Calculated properties

1. 1T-VTe2: r²SCAN+D3(BJ) atomic volume 25.6 Å³/atom [experiment: VTe2 (C2/m): volume 24.47 Å³/atom (diffraction)]
2. NbRuCo2 in P4/mmm: r2SCAN atomic volume 12.7 Å³/atom
3. rhombohedral In2Al3As3Sb2 in R3m, #160: r2SCAN atomic volume 27.5 Å³/atom
4. tetragonal GaBP2 in P-4m2, #115: LDA atomic volume 15.4 Å³/atom